DFT results

Ti₄AlN₃ (P6₃/mmc), [11̄00]–[112̄0] shear strain: +3.6%
functional: PBEsol
computed electronic band gap: 0.0 eV
measured: unstrained Ti4AlN3 (P63/mmc): band gap = 0 eV (a metal, no gap)

NbWAl₆ (C2/m)
functional: PBEsol
formation energy: -0.3 eV per atom

LaNiCoSn₂ (P4/nmm)
functional: vdW-DF
net magnetic moment μ: 0.1 Bohr magnetons per atom

TiSe₅ (Cmcm), (010) in-plane biaxial strain of -1.2%
functional: r2SCAN+D3(BJ)
a-axis length: 3.520 Å
b: 13.46 Å
c-axis length: 11.99 Å
ρ_calc: 5.179 g/cc
⟨dNN⟩: 2.487 Å
shortest bond length from Ti to its first coordination sphere: 2.609 Å

PuFe₂ (P6₃/mmc)
functional: PBEsol
remark: doubtful: the cells may be in different spin or electronic states, so their differences needn't come from the stated change
average volume per atom: 13 Å3/atom

Sc2Rh4Cu2B (I4/mmm)
functional: MACE-MPA-0 (machine-learned potential)
formation energy: -0.7 eV per atom

KPbF₃ (Pm3̄m)
functional: LDA
orientationally averaged effective hole mass (harmonic average): 0.323 m0

SeTe (C2/m)
functional: MN12-SX
average DOS within approximately ±0.2 eV of the Fermi level: 0.217 states/eV per atom
mean Fermi speed: 8.848 10⁵ m/s

SiBiTe₃ (P2₁/m)
functional: TASK
computed electronic band gap: 0.0 eV
measured: SiBiTe3 (R-3): band gap = 0.25 eV (infrared absorption edge)

MnAl₂Ga (P6₃/mmc), up-up-down-down magnetic structure
functional: LDA
average DOS within approximately ±0.4 eV of the Fermi level: 0.870 states/eV per atom
largest on-site spin moment: 0.694 Bohr magnetons

BaMg₂LaFe (P4/mmm), Pmmm ordered phase
functional: r²SCAN
average volume per atom: 28 Å3/atom

HgZn₄S₅ (I4̄)
functional: optB88-vdW
me*: 0.14 m0

CSe₂ (Pnma)
functional: rev-vdW-DF2
computed electronic band gap: 2.3 eV

C₁₄H₁₄N₄O₆ (P1̄), +2.4% strain along [010], no Poisson relaxation
functional: rVV10
computed Eg (direct): 1.723 eV

MgZnLa₂Sn₂ (Immm)
functional: HSE06
average DOS within approximately ±0.2 eV of the Fermi level: 0.376 states/eV per atom
G_VRH: 36.91 GPa
isotropic Young's modulus in the Voigt–Reuss–Hill (VRH) scheme: 90.73 GPa
Poisson's ratio (Voigt–Reuss–Hill average): 0.229
polycrystalline longitudinal sound velocity: 4.161 km/s
polycrystalline transverse sound velocity: 2.466 km/s

Sn6H18F2N2Pd (C2/m)
functional: HSE06
computed electronic band gap: 3.6 eV